DFT results

ZrMoCN in P-3m1, trigonal; PW91 (remark: doubtful: it includes the strain energy of another functional's geometry); heat of formation -0.46 eV atom⁻¹
TbGaAs in P-6m2; DFT (PBEsol) (remark: doubtful); average DOS within approximately ±0.2 eV of the Fermi level 3.156 states/eV per atom
Ti2NbN3 in Cmmm, orthorhombic; DFT (PBEsol); volume 9.7 Å³/atom
Mg3SeTe2 in Imm2, orthorhombic, (010) in-plane biaxial strain of +2.25%; DFT (PBEsol); strain energy Es 5.992 meV atom⁻¹; average of the two in-plane principal stresses (tension taken as positive) 1.411 GPa
B1 lead monotelluride, under uniaxial strain of -2.4% in the [001] direction; r2SCAN meta-GGA; volume 34.0 Å³/atom; vs experimental value: unstrained PbTe (Fm-3m): volume = 33.36 Å³/atom (120 K, diffraction)
In3Ag5O4 in C2/m, monoclinic, external pressure of 12 GPa; DFT (PBEsol); maximum first-shell bond length around oxygen 2.111 Å; ΔV/V0 -12.60 %
BaHfS3 (barium hafnium sulfide) in I4/mcm, tetragonal; MACE-MPA-0 (machine-learned potential); heat of formation -1.84 eV atom⁻¹
VPO5 (oxovanadium(V) phosphate) in P4/nmm, tetragonal; DFT (PBE) (remark: doubtful: it includes the strain energy of another functional's geometry); ΔE relative to C2/c -62.27 meV atom⁻¹
CdI2-type platinum(IV) selenide, external pressure of 1 GPa; PBE+D3(BJ); volume 19.5 Å³/atom; vs experimental value: PtSe2 (P-3m1) at ambient pressure: volume = 20.18 Å³/atom (diffraction)
CdZn2O3 in Cm, monoclinic, under uniaxial strain of +1.5% in the [100] direction; PBE+D3; calculated bandgap energy 0.37 eV
alpha-Ga4GeO8 in C2/m, +2% biaxial strain in the (010) plane; PBE+D3 (remark: doubtful); hole effective mass (harmonic mean over directions) 3.079 m_0
NiO2 in R-3m, +2.4% biaxial strain in the (0001) plane, other dimensions held; PBE+D3(BJ); calculated smallest direct gap 1.063 eV
Ga2B2N3P in Pmm2, orthorhombic; rVV10; heat of formation -0.04 eV atom⁻¹
2H-aluminum monophosphide; HSE06 hybrid DFT; calculated bandgap energy 2.77 eV; vs experimental value: AlP (F-43m): band gap = 2.5 eV
In3AlN4 in P3m1, trigonal; DFT (PBEsol); volume 14.2 Å³/atom
IrPdNi2Si4 in Pm, monoclinic; DFT (PBEsol); mean bond length between the Ir site and its 10 nearest neighbours 2.590 Å
Cs2Ca2Cl3Br3 in Pmm2; DFT (PBEsol); volume 33.3 Å³/atom
AlPS4 (aluminium thiophosphate) in P-42c, tetragonal; PET-MAD-S 1.6+D3(BJ) (machine-learned potential); heat of formation -0.77 eV atom⁻¹
Mn3CuF8 in P-42m, tetragonal; DFT (PBEsol); volume 11.3 Å³/atom
Fe4CoNi3 in I4/mmm, tetragonal; r2SCAN meta-GGA; net magnetic moment μ 1.81 μB per atom
Sn5Si3 in P-43m, cubic, in the Sn5Ge3 lattice; MACE-MPA-0 (machine-learned potential); arithmetic mean of the Voigt and Reuss shear moduli 18.40 GPa; Hill-averaged Young's modulus 48.07 GPa; second-order elastic constant C11 59.94 GPa; second-order elastic constant C12 32.02 GPa; second-order elastic constant C44 22.14 GPa; Poisson's ratio (Voigt–Reuss–Hill average) 0.306
MoW in Cmmm, orthorhombic; DFT (PBEsol); volume 15.5 Å³/atom
Al8AsPSb6 in Amm2; mBJ (remark: doubtful); hole effective mass (harmonic mean over directions) 0.381 m_0
D023-ZrGa3 in I4/mmm; r2SCAN meta-GGA; average DOS within approximately ±0.2 eV of the Fermi level 0.218 states/eV per atom; temperature of fusion (T_fus) 1477 K
CuAgIn5Sn in P4mm, tetragonal, external pressure of 1.5 GPa; DFT-LDA (remark: doubtful); average DOS within approximately ±0.2 eV of the Fermi level 0.350 states/eV per atom
wurtzite indium monophosphide in P63mc, hexagonal, under uniaxial strain of +2.4% in the [0001] direction; DFT (PBEsol); volume 25.7 Å³/atom; vs experimental value: unstrained InP (F-43m): volume = 25.03 Å³/atom (diffraction)
Zn4SeTe3 in Pm, monoclinic; DFT-LDA; calculated bandgap energy 0.69 eV
BaPbZr2O6 in P4/mmm, tetragonal, (001) in-plane biaxial strain of -1%; DFT (PBE); strain energy Es 3.233 meV atom⁻¹; average of the two in-plane principal stresses (tension taken as positive) -3.451 GPa
Nb2Mo2CN3 in P3m1; rev-vdW-DF2; volume 10.6 Å³/atom
LaFeSi in P4/nmm, tetragonal, under uniaxial strain of -1% in the [110] direction; r2SCAN meta-GGA; average DOS within approximately ±0.2 eV of the Fermi level 0.904 states/eV per atom; strain energy Es 1.221 meV atom⁻¹; applied uniaxial stress (σ > 0 for tension) -1.897 GPa
tetragonal potassium antimony hexafluoride in P42/mcm, tetragonal, external pressure of 2.5 GPa; DFT (PBEsol); ΔV/V0 -8.891 %
InGaS2 in P63mc, hexagonal, (0001) in-plane biaxial strain of +3%; PBE+D3(BJ); hole effective mass (harmonic mean over directions) 0.204 m_0; strain energy Es 12.78 meV atom⁻¹; average of the two in-plane principal stresses (tension taken as positive) 2.807 GPa